When MgYGaSnN4 (space group Pm) is calculated with DFT (r2SCAN) (remark: without LO-TO splitting), the maximum zone-center phonon frequency (no LO-TO splitting) is 659 cm^-1.

We ran PET-OMat-S (machine-learned potential) on YSc$_{3}$AlN$_{5}$ (space group Cm) (remark: without LO-TO splitting) and found that its maximum zone-center phonon frequency (no LO-TO splitting) is 649 cm^-1.

We ran SevenNet-0+D3(BJ) (machine-learned potential) on zinc-blende MgS (ε_[111] = -0.75%, uniaxial) (remark: without LO-TO splitting) and found that its maximum zone-center phonon frequency (no LO-TO splitting) is 312 cm^-1. Experimentally, unstrained MgS (Fm-3m) has a highest zone-centre phonon of 240 cm⁻¹ (infrared spectroscopy).

When PbAl$_{2}$HfO$_{6}$ (space group P4/mmm) is calculated with MACE-MPA-0+D3(BJ) (machine-learned potential) (remark: without LO-TO splitting), the maximum zone-center phonon frequency (no LO-TO splitting) is 860 cm^-1.

We ran DFT (PBE) on B2 YAu (space group Pm-3m) (remark: without LO-TO splitting) and found that its maximum zone-center phonon frequency (no LO-TO splitting) is 97 cm^-1.

When Ge2Si (space group C2/m) is calculated with DFT-LDA (remark: without LO-TO splitting), the maximum zone-center phonon frequency (no LO-TO splitting) is 472 cm^-1.

We ran PW91 on NaSn$_{2}$ (space group I4/mmm) (lattice parameters set to NaIn$_{2}$ values) (remark: without LO-TO splitting) and found that its maximum zone-center phonon frequency (no LO-TO splitting) is 126 cm^-1.

We ran GFN1-xTB (tight binding) on Si$_{5}$Ge$_{3}$ (space group P-43m) (ε_[110] = -0.75%, uniaxial) (remark: without LO-TO splitting) and found that its maximum zone-center phonon frequency (no LO-TO splitting) is 417 cm^-1.

We ran PET-OMat-S (machine-learned potential) on Ba$_{2}$HgZnO$_{4}$ (space group P4/mmm) (remark: without LO-TO splitting) and found that its maximum zone-center phonon frequency (no LO-TO splitting) is 587 cm^-1.

When SrTiO$_{3}$ (space group P4mm) is calculated with PET-MAD-S 1.6 (machine-learned potential) (remark: without LO-TO splitting), the maximum zone-center phonon frequency (no LO-TO splitting) is 535 cm^-1. In the lab, SrTiO3 (cubic perovskite, Pm-3m) shows a highest zone-centre phonon of 546 cm⁻¹ (earlier experimental reports).

When NiSi2 (space group Fm-3m) is calculated with SevenNet-0 (machine-learned potential) (remark: without LO-TO splitting), the maximum zone-center phonon frequency (no LO-TO splitting) is 308 cm^-1.

When LaBaAlTiO6 (space group F-43m) is calculated with DFT (PBE) (remark: without LO-TO splitting), the maximum zone-center phonon frequency (no LO-TO splitting) is 740 cm^-1.

We ran DFT (r2SCAN) on K$_{2}$TiAs$_{2}$ (space group Ibam) (remark: without LO-TO splitting) and found that its maximum zone-center phonon frequency (no LO-TO splitting) is 377 cm^-1.

We ran SevenNet-l3i5 (machine-learned potential) on AgBiF$_{4}$ (space group Cmmm) (remark: without LO-TO splitting) and found that its maximum zone-center phonon frequency (no LO-TO splitting) is 425 cm^-1.

We ran PET-OMAD-S (machine-learned potential) on HfTa$_{3}$C$_{4}$ (space group Pm-3m) (remark: without LO-TO splitting) and found that its maximum zone-center phonon frequency (no LO-TO splitting) is 658 cm^-1.

When Sn$_{2}$GeSi$_{4}$ (space group R3m) is calculated with SevenNet-0 (machine-learned potential) (remark: without LO-TO splitting), the maximum zone-center phonon frequency (no LO-TO splitting) is 445 cm^-1.

When YSc$_{2}$N$_{3}$ (space group P-3m1) (ε_[0001] = -2%, uniaxial) is calculated with DFT (PBEsol) (remark: without LO-TO splitting), the maximum zone-center phonon frequency (no LO-TO splitting) is 619 cm^-1.

When TiW$_{2}$NbO$_{8}$ (space group Cmm2) is calculated with PET-OMat-S (machine-learned potential) (remark: doubtful: it relaxed to a cell whose proportions differ from the given one's by over 8%; without LO-TO splitting), the maximum zone-center phonon frequency (no LO-TO splitting) is 685 cm^-1.

When cubic Ag2O (space group Pn-3m) (+1.2% shear strain between [001] and [110]) is calculated with MACE-MPA-0+D3(BJ) (machine-learned potential) (remark: without LO-TO splitting), the maximum zone-center phonon frequency (no LO-TO splitting) is 520 cm^-1. Measurements on unstrained Ag2O (Pn-3m) find a highest zone-centre phonon of 540 cm⁻¹ (powder, 300 K, far-infrared absorption).

When Fe$_{6}$AgSn$_{4}$ (space group R-3m) is calculated with PET-OMat-S (machine-learned potential) (remark: without LO-TO splitting), the maximum zone-center phonon frequency (no LO-TO splitting) is 246 cm^-1.

When Sr$_{2}$HfSnO$_{6}$ (space group Fm-3m) (pressurized to 2 GPa) is calculated with MACE-MPA-0 (machine-learned potential) (remark: without LO-TO splitting), the maximum zone-center phonon frequency (no LO-TO splitting) is 808 cm^-1.

We ran PET-OMat-S (machine-learned potential) on CuPt-ordered InGaSb2 (space group R3m) (-1% biaxial strain in the (0001) plane) (remark: without LO-TO splitting) and found that its maximum zone-center phonon frequency (no LO-TO splitting) is 195 cm^-1.

We ran PBE+D3(BJ) on CrO3 (space group Ama2) (-0.75% uniaxial strain along [001]) (remark: without LO-TO splitting) and found that its maximum zone-center phonon frequency (no LO-TO splitting) is 1049 cm^-1.

We ran SevenNet-0 (machine-learned potential) on NbZr$_{2}$O$_{6}$ (space group I4/mmm) (remark: without LO-TO splitting) and found that its maximum zone-center phonon frequency (no LO-TO splitting) is 517 cm^-1.

We ran PET-MAD-S 1.6 (machine-learned potential) on MgGeSi$_{2}$N$_{4}$ (space group I-4) (remark: without LO-TO splitting) and found that its maximum zone-center phonon frequency (no LO-TO splitting) is 912 cm^-1.

When In3GaSb2P2 (space group Cmm2) (at 4 GPa) is calculated with DFT (r2SCAN) (remark: without LO-TO splitting), the maximum zone-center phonon frequency (no LO-TO splitting) is 325 cm^-1.

We ran SevenNet-0 (machine-learned potential) on Ge6Si5C (space group P3m1) (remark: without LO-TO splitting) and found that its maximum zone-center phonon frequency (no LO-TO splitting) is 533 cm^-1.

We ran PBEsol+D3(BJ) on tetragonal NaAlH$_{4}$ (remark: without LO-TO splitting) and found that its maximum zone-center phonon frequency (no LO-TO splitting) is 1773 cm^-1. In experiments on it, the highest zone-centre phonon is 1762 cm⁻¹ (Raman).

We ran DFT (PBE) on NbMoN$_{2}$ (space group R-3m) (remark: without LO-TO splitting) and found that its maximum zone-center phonon frequency (no LO-TO splitting) is 523 cm^-1.

We ran EAM (force field) on PdPtNi$_{6}$ (space group Pmm2) (remark: without LO-TO splitting) and found that its maximum zone-center phonon frequency (no LO-TO splitting) is 285 cm^-1.

When bct Si (space group I4/mmm) is calculated with DFT (PBE) (remark: without LO-TO splitting), the maximum zone-center phonon frequency (no LO-TO splitting) is 523 cm^-1. In the lab, Si (diamond, Fd-3m) shows a highest zone-centre phonon of 519.5 cm⁻¹ (Raman).

We ran DFT (PBEsol) on GaAlP2 (space group Pmc21) (+2.4% uniaxial strain along [001]) (remark: without LO-TO splitting) and found that its maximum zone-center phonon frequency (no LO-TO splitting) is 428 cm^-1.